PBE+D3 gives the (010) surface of GeSiN2O (Cm) (4.5 Å film) a calculated band-gap energy of 0.68 eV.
DFT-PBEsol gives the (100) surface of CaGaN (P4/nmm) (5.3 Å film) a calculated band-gap energy of 0.00 eV.
HSE06@PBE gives a free-standing 2D crystal of monoclinic ordered GaSe0.75S0.25 (Cm) (1L) a calculated band-gap energy of 2.93 eV.
DFT (LDA) predicts that monoclinic Ni3Pt(001) surface (C2/m) (8.5 Å thick layer) has a calculated band-gap energy of 0.00 eV.
rVV10 gives monoclinic ordered FeS0.5Se0.5 (P21/m) (remark: doubtful) a calculated band-gap energy of 0.00 eV.
PW91 gives cubic Sn3Y(111) surface (8.1 Å thick layer) a calculated band-gap energy of 0.00 eV.
Measurements on SnO2 (Pbcn) find a band gap of 3.79 eV (film, (100) face, optical transmittance). DFT-PBEsol predicts that α-PbO2-type tin dioxide(100) surface (Pbcn) (9.5 Å thick layer) has a calculated band-gap energy of 1.17 eV.
DFT-r2SCAN predicts that hexagonal BiRb3 (P63/mmc) has a calculated band-gap energy of 0.16 eV.
HSE06@PBE gives phenacite-type germanium nitride(0001) surface (4.6 Å thick layer) a calculated band-gap energy of 1.45 eV.
PBEsol0 gives Pb3SnTe3S (P4/mmm) a calculated band-gap energy of 1.08 eV.
DFT-PBE predicts that a (101) film of Hf2Ge (about 8 Å thick, with Zn for the outermost Hf) has a calculated band-gap energy of 0.00 eV.
DFT-PBE gives RuPt4 (Immm) a calculated band-gap energy of 0.00 eV.
DFT-PBE predicts that tetragonal YTeF(100) surface (P4/nmm) (6.1 Å thick layer) has a calculated band-gap energy of 1.29 eV.
Experimentally, AlP (F-43m) has a band gap of 2.5 eV. HSE06@PBE gives zinc blende aluminum phosphide (F-43m) a calculated band-gap energy of 2.34 eV.
DFT (LDA) predicts that trigonal Cd3SeTe2(11-20) surface (P3m1) (8.9 Å thick layer) has a calculated band-gap energy of 1.29 eV.
PBE0 predicts that PbCl2-type thorium disulfide has a calculated band-gap energy of 2.29 eV.
DFT-PBEsol predicts that monoclinic Nb2TaNaK2O9 (Pm) has a calculated band-gap energy of 1.95 eV.
DFT-PBE predicts that rhombohedral lithium osmate(11-20) surface (R-3c) (10.2 Å thick layer) has a calculated band-gap energy of 0.00 eV.
As measured, bulk Si (diamond structure, Fd-3m) has a band gap of 1.12 eV. HSE06@PBE predicts that silicon(001) surface (H-terminated 5.4 Å slab) has a calculated band-gap energy of 2.72 eV.
PBE0@PBE gives trigonal ordered Ge0.25Si0.75(11-20) surface (P3m1) (H-terminated 5.8 Å slab) a calculated band-gap energy of 3.53 eV.
Experimentally, LaAlO3 (R-3c) has a band gap of 5.6 eV (single crystal, optical measurement). HSE06@PBE gives cubic LaAlO3 (Pm-3m) a calculated band-gap energy of 5.18 eV.
In the lab, bulk Zr0.5Ti0.5O2 (alloy, Pbcn) shows a band gap of 3.65 eV (diffuse reflectance at room temperature). DFT-HSE06 predicts that tetragonal ordered Zr0.5Ti0.5O2(100) surface (I-4m2) (9.7 Å thick layer) has a calculated band-gap energy of 3.95 eV.
DFT (LDA) gives monoclinic AlGa3In3BN8 (Cm) a calculated band-gap energy of 0.70 eV.
DFT-r2SCAN predicts that rhombohedral scandium aluminate(11-20) surface (R3c) (7.6 Å thick layer) has a calculated band-gap energy of 4.27 eV.